Simulation summary

C6H5N3OS (P21, no. 4), under 6 GPa by r2SCAN+D3(BJ) -> lattice constant a 7.519 Å, lattice constant b 3.301 Å, lattice constant c 10.75 Å, density 2.091 g/cm³, mean distance to the nearest neighbour 1.215 Å, shortest distance from S to its first shell of neighbours 1.626 Å
Pt3Fe3Mn2 (R3m, no. 160), under 9 GPa by GGA-PBEsol (remark: doubtful: the cells may be in different spin or electronic states, so their differences needn't come from the stated change) -> lattice constant a 2.605 Å, lattice constant c 49.88 Å, density 14.65 g/cm³, mean distance to the nearest neighbour 2.489 Å, shortest distance from Pt to its first shell of neighbours 2.605 Å, longest distance from Pt to its first shell of neighbours 2.650 Å
ZnRuLaSr3O8 (Amm2, no. 38), -0.8% (100) biaxial strain by r²SCAN -> lattice constant a 5.609 Å, lattice constant b 5.503 Å, lattice constant c 12.49 Å, density 5.997 g/cm³, mean distance to the nearest neighbour 2.104 Å, shortest distance from O to its first shell of neighbours 1.918 Å
PtNi3Rh4Ge4 (P-43m, no. 215), under 9 GPa by r²SCAN -> lattice constant a 5.536 Å, density 10.51 g/cm³, mean distance to the nearest neighbour 2.382 Å, shortest distance from Pt to its first shell of neighbours 2.443 Å, longest distance from Pt to its first shell of neighbours 2.443 Å, change in volume -4.208 %
rosiaite-type NiSb2O6, under 4.5 GPa by r²SCAN -> lattice constant a 5.142 Å, lattice constant c 4.341 Å, density 6.652 g/cm³, mean distance to the nearest neighbour 1.997 Å, shortest distance from Ni to its first shell of neighbours 2.106 Å, longest distance from Ni to its first shell of neighbours 2.106 Å [experimental value: NiSb2O6 (P-31m) at ambient pressure: a = 5.076, c = 4.533 Å (powder XRD)]
Nb2CrHfC4 (C2/m, no. 12), spin-paired calculation by GGA-PBEsol -> lattice constant a 10.27 Å, lattice constant b 3.116 Å, lattice constant c 5.395 Å, density 9.059 g/cm³, mean distance to the nearest neighbour 2.161 Å
MnP-type MoAs, +1% (001) biaxial strain by r²SCAN -> lattice constant a 6.099 Å, lattice constant b 3.414 Å, lattice constant c 6.318 Å, density 8.628 g/cm³, mean distance to the nearest neighbour 2.544 Å, shortest distance from Mo to its first shell of neighbours 2.544 Å
NbTaSe (P4mm, no. 99), P4mm ordering, 54% unlike pairs by r2SCAN+D3(BJ) -> lattice constant a 3.375 Å, lattice constant c 9.850 Å, density 10.44 g/cm³, mean distance to the nearest neighbour 2.714 Å
Pt2BaP (I41/amd, no. 141), +1.5% (110) biaxial strain by r²SCAN -> lattice constant a 5.232 Å, lattice constant c 15.42 Å, density 8.794 g/cm³, mean distance to the nearest neighbour 2.614 Å, shortest distance from Ba to its first shell of neighbours 3.466 Å, longest distance from Ba to its first shell of neighbours 3.768 Å
Ni6FeHf (P4/mmm, no. 123), +2% [001] uniaxial strain by GGA-PBEsol -> lattice constant a 5.062 Å, lattice constant c 3.624 Å, density 10.49 g/cm³, mean distance to the nearest neighbour 2.475 Å, shortest distance from Hf to its first shell of neighbours 2.531 Å, longest distance from Hf to its first shell of neighbours 2.599 Å
dry ice (CO2), under 1.5 GPa by HSE06+D3 -> lattice constant a 5.435 Å, density 1.821 g/cm³, mean distance to the nearest neighbour 1.162 Å, shortest distance from C to its first shell of neighbours 1.162 Å, longest distance from C to its first shell of neighbours 1.162 Å, change in volume -12.28 % [experimental value: CO2 (cubic, CO2 type, Pa-3) at ambient pressure: a = 5.575 Å (83 K); CO2 (solid, Pa-3) at ambient pressure: density 1.607 g/cm³ (163 K)]
pre-perovskite TiPbO3, under 10 GPa by r²SCAN -> lattice constant a 11.78 Å, lattice constant c 3.774 Å, density 7.682 g/cm³, mean distance to the nearest neighbour 1.903 Å, shortest distance from O to its first shell of neighbours 1.767 Å, longest distance from O to its first shell of neighbours 1.940 Å [experimental value: TiPbO3 (P4mm) at ambient pressure: density 7.9 g/cm³ (single crystal); TiPbO3 (I4/m) at ambient pressure: a = 12.385, c = 3.82 Å (293 K, diffraction)]